Compound; Space group; System; Functional; Remark; Result; expt.
Ta4AuC2As; P-6m2, No. 187; -; hybrid DFT (HSE06); -; volume 14.4 Å³ per atom; -
SrPb3Se4 (strontium lead selenide); Cmmm, No. 65; lattice fixed to that of SrPb3S4; optB88-vdW; -; calculated smallest direct gap 0.558 eV; -
Rb2NaRhI6 (rubidium sodium rhodium iodide); P-3m1, No. 164; -; PET-MAD-S 1.6 (machine-learned potential); -; volume 41.1 Å³ per atom; -
YAgTe2; P-421m; -; PET-MAD-S 1.6 (machine-learned potential); -; energy of formation -1.12 eV per atom; -
calcium metagermanate (CaGeO3); Pm-3m, No. 221; lattice fixed to that of CaSiO3; r2SCAN50; -; calculated band gap 9.36 eV; -
La3ZnN3 (lanthanum zinc nitride); P4/mmm, No. 123; -; PET-OMat-S (machine-learned potential); -; "shear modulus (Hill average) 58.59 GPa; Young's modulus (Hill average) 148.7 GPa; elastic constant C11 178.5 GPa; elastic constant C12 80.12 GPa; elastic constant C13 64.65 GPa; elastic constant C33 188.7 GPa"; -
AgInSnS4 (silver indium tin sulfide); I-4, No. 82; -; DFT (LDA); -; "hole mass (harmonic mean over directions) 0.314 m_e; shear modulus (Hill average) 19.05 GPa; Young's modulus (Hill average) 48.78 GPa; elastic constant C11 50.82 GPa; elastic constant C12 28.30 GPa"; -
YTaN2 (yttrium tantalum nitride); P6_3/mmc, No. 194; -; hybrid DFT (HSE06); -; bulk modulus 268 GPa; -
alpha-quartz silica; -; [0001] axis strained uniaxially by +0.5%; DFT (r2SCAN); -; volume 12.7 Å³ per atom; unstrained SiO2 (P3221): volume = 12.55 Å³/atom (diffraction)
ordered Rb0.5Na0.5Br; R-3m, No. 166; -; BEEF-vdW; -; calculated smallest direct gap 4.123 eV; -
ordered CdSe0.5Te0.5; P4/mmm, No. 123; -; hybrid DFT (HSE06); -; calculated band gap 0.00 eV; -
YScSi2 (yttrium scandium silicide); Amm2, No. 38; lattice fixed to that of YScGe2; DFT (r2SCAN); -; lowest optical phonon at the zone centre (negative if imaginary) 167.0 cm⁻¹; -
Sn3Ge2; Imm2; at 1 GPa; DFT (r2SCAN); -; "longest distance from Sn to its first shell of neighbours 2.782 Å; change in volume -1.856 %"; -
NaAu3SnTe4 (sodium gold tin telluride); P-43m, No. 215; -; DFT-PBEsol; -; volume 31.4 Å³ per atom; -
ordered Zr1.5Ti0.5BiAs; P3m1, No. 156; -; r2SCAN-L; -; energy of formation -0.80 eV per atom; -
Mg-Pd-Zn compound Mg5PdZn; P4/mmm, No. 123; -; PET-OMat-S (machine-learned potential); -; bulk modulus 49 GPa; -
LiLuAg2P2 (lithium lutetium silver phosphide); P-3m1, No. 164; -; MACE-MPA-0 (machine-learned potential); -; energy of formation -0.61 eV per atom; -
ordered Hf0.5Zr0.5S1.5Se0.5; Pm, No. 6; +2% uniaxial deformation along [001], cell otherwise fixed; rVV10; -; "energy relative to the unstrained cell 3.631 meV/atom; uniaxial stress, positive in tension 2.415 GPa"; -
ordered Mg0.5Hg0.5MoN2; P-3m1, No. 164; -; PBEsol+DMFT; -; "largest lasting moment of a d shell in the paramagnet 0.084 μB; largest instantaneous moment of a d shell 1.671 μB; mass enhancement of the quasiparticles 1.056"; -
CdGa2SiAs4; I-42m, No. 121; -; PBE0-1/3; -; calculated smallest direct gap 2.374 eV; -
bismuth selenochloride (BiSeCl); P6_3mc, No. 186; lattice fixed to that of BiSeBr; DFT (LDA); -; calculated band gap 1.25 eV; -
Ag-Sn compound AgSn5; Cmmm, No. 65; -; hybrid DFT (HSE06); doubtful: it relaxed to a cell whose proportions differ from the given one's by over 8%; lowest optical phonon at the zone centre (negative if imaginary) -26.06 cm⁻¹; -
Ca-La-Co-Cu compound CaLaCoCu; Amm2, No. 38; -; MACE-MPA-0 (machine-learned potential); -; bulk modulus 43 GPa; -
Bi2Sb2SSeTe4; Cm; -; DFT (LDA); doubtful: it includes the strain energy of another functional's geometry; energy of mixing from Sb4SSeTe4 and Bi4SSeTe4 in the Cm structure -1.336 meV/atom; -
β-Ge3N4; P63/m; at 10 GPa; DFT (LDA); -; "mean electronic relative permittivity 4.808; long-wavelength refractive index (mean over directions) 2.193; birefringence (extraordinary less ordinary index) 0.030"; Ge3N4 (Fd-3m) at ambient pressure: refractive index = 2.4 (Brillouin scattering combined with laser ultrasonics)
NaO4Cl; I-42m, No. 121; -; MS2; -; calculated smallest direct gap 7.066 eV; -
WFeCoSi; F-43m; on the lattice of NbFeCoSi; r2SCAN+rVV10; -; net moment 0.71 μB per atom; -
Ra4S3O; C2/m, No. 12; -; vdW-DF-cx; -; calculated band gap 1.93 eV; -
RuSF; P3m1, No. 156; -; rVV10; -; "elastic constant C12 64.71 GPa; elastic constant C13 30.52 GPa; elastic constant C33 48.63 GPa; elastic constant C44 13.16 GPa; largest spin moment on one atom 0.361 μB; Poisson's ratio (Hill average) 0.308"; -
Ni-Au compound Ni5Au; P4/mmm, No. 123; -; optB88-vdW; -; energy of formation 0.08 eV per atom; -
Sn2BO3Br; P321; -; DSH; -; calculated smallest direct gap 4.205 eV; -
ω-titanium; -; [0001] axis strained uniaxially by +0.75%; DFT-PBEsol; without LO-TO splitting; top optical phonon 222 cm⁻¹; -